According to r²SCAN, Ni6TiGe6 in #191 has an atomic volume of 13.0 Å³ per atom.
At the r²SCAN+rVV10 level, carbon in #166 (strained +3.6% in shear between [1-100] and [11-20]) (remark: doubtful: the cell may not be fully relaxed) shows a strain energy of 16.24 meV/atom and a shear stress of 16.08 GPa.
According to GGA-PBEsol, GaAu2Ge2 in #36 has a θD from elastic constants of 178.9 K.
At the r²SCAN level, LiRu2Mn in #166 shows a calculated bandgap energy of 0.00 eV.
According to LDA, AuUP2 in #139 has an atomic volume of 16.7 Å³ per atom.
At the BLYP level, Sn2NiCuAg4 in #6 (under uniaxial strain of +0.5% in the [100] direction) (remark: doubtful: it relaxed to a cell whose proportions differ from the given one's by over 8%) shows a mean density of states in a window of roughly ±0.2 eV centred on EF of 0.394 states/eV per atom, a strain energy of 0.060 meV/atom and a uniaxial stress (tension positive) of 0.181 GPa.
At the GW (G₀W₀@HSE06) level, SnZr2SSe5 in #156 shows a calculated min. direct gap of 1.907 eV.
At the HSE06 level, In2Al3P3S3 in Pmm2 shows a calculated bandgap energy of 2.38 eV.
According to HSE06+D3(BJ), V2SnS5Te in #156 (in the unit cell of SnMo2S5Te) has a magnetization M of 0.22 μB per atom.
According to rev-vdW-DF2, RhTeBr in P3m1 has an atomic volume of 24.9 Å³ per atom.
At the GGA-PBEsol level, Zn2Cd4MgTe7 in #44 (under uniaxial strain of -2% in the [100] direction) shows an atomic volume of 32.0 Å³ per atom.
According to GGA-PBEsol, In2AuAg3MgCa in #160 (R3m site ordering, fraction of unlike pairs = 50%) has a mean density of states in a window of roughly ±0.4 eV centred on EF of 0.322 states/eV per atom.
At the SevenNet-l3i5 (machine-learned potential) level, In2CdCu2Se5 in #8 (-0.8% (001) biaxial strain) shows a strain energy of 0.614 meV/atom and a direction-averaged in-plane stress σip (positive for tension) of -0.469 GPa.
According to r²SCAN, Sn2NiPd in #99 has an atomic volume of 18.0 Å³ per atom.
According to TM, BaSe in P63/mmc has an atomic volume of 35.5 Å³ per atom. In experiments on BaSe (Fm-3m), the volume is 35.94 Å³/atom (diffraction).
According to GFN1-xTB (tight binding), B5AlP5As in P3m1 (-3% uniaxial strain along [11-20]) has a strain energy of 10.55 meV/atom and a uniaxial stress (tension positive) of -8.396 GPa.
According to HISS, NiCo4WSi9 in #160 (under uniaxial strain of -3.6% in the [1-100] direction, other dimensions fixed) has a mean density of states in a window of roughly ±0.4 eV centred on EF of 0.236 states/eV per atom.
According to GGA-PBEsol, In3LiP2Te2 in #115 has an elastic stiffness c13 of 30.40 GPa, an elastic stiffness c33 of 52.96 GPa, an elastic stiffness c44 of 14.23 GPa, a Poisson's ratio (Voigt–Reuss–Hill average) of 0.324, a polycrystalline longitudinal sound velocity of 3.591 km s⁻¹ and an aggregate shear-wave velocity VS of 1.832 km s⁻¹.
At the r²SCAN level, Ni9ZnBi2 in P4/mmm (on the lattice of Ni9ZnSb2) shows an elastic stiffness c13 of 179.8 GPa, an elastic stiffness c33 of 276.9 GPa, an elastic stiffness c44 of 105.1 GPa, a largest local magnetic moment (spin contribution) of 0.499 Bohr magnetons, a Poisson's ratio (Voigt–Reuss–Hill average) of 0.329 and a polycrystalline longitudinal sound velocity of 5.322 km s⁻¹.
At the r²SCAN level, ScAlPAs in I41md shows an atomic volume of 18.7 Å³ per atom.
According to r²SCAN, Mn6Te5S in #146 (under uniaxial strain of -0.8% in the [11-20] direction) has a calculated bandgap energy of 0.80 eV.
According to r²SCAN, SrScAuSe3 in P21/m has a ΔHf of -1.59 eV atom⁻¹.
At the MACE-MPA-0 (machine-learned potential) level, Mo2Cr4Ti in #166 shows an atomic volume of 13.6 Å³ per atom.
At the MS1 level, cesium hexafluoroiodate(V) in #148 shows an atomic volume of 20.0 Å³ per atom.
At the PBEsol+DMFT level, NiPb2O3F in #129 shows a max. long-lived d moment (PM state) of 0.800 Bohr magnetons, a largest instantaneous d-shell magnetic moment of 1.441 Bohr magnetons and a ratio of the quasiparticle effective mass to the band mass of 2.650.
At the r²SCAN level, Sn3AuBa in #107 ((001) in-plane biaxial strain of -3%, no out-of-plane cell relaxation) shows a mean density of states in a window of roughly ±0.2 eV centred on EF of 0.190 states/eV per atom, a strain energy of 22.71 meV/atom and a direction-averaged in-plane stress σip (positive for tension) of -4.470 GPa.
At the HSE06 level, InLiCs2Cl6 in #225 shows a compression modulus of 21 GPa.
According to r²SCAN+SOC, In5Ti3 in #65 has an atomic volume of 19.9 Å³ per atom.
At the M06-SX level, A15 SnTa3 (under 8 GPa) shows a mean density of states in a window of roughly ±0.2 eV centred on EF of 0.532 states/eV per atom.
According to PET-OMAD-S (machine-learned potential), Ca4AgSnN2 in Amm2 has a Hill-averaged shear modulus GH of 28.59 GPa, a VRH Young's modulus of 72.08 GPa, a Poisson's ratio (Voigt–Reuss–Hill average) of 0.261, a polycrystalline longitudinal sound velocity of 4.590 km s⁻¹, an aggregate shear-wave velocity VS of 2.611 km s⁻¹ and a θD from elastic constants of 315.5 K.
According to PBEsol+SOC, Pu3Ge in P4mm has a magnetization M of 0.00 μB per atom.
According to optB88-vdW, Mg5Cu in #123 (remark: doubtful: it includes the strain energy of another functional's geometry) has a ΔHf of -0.03 eV atom⁻¹.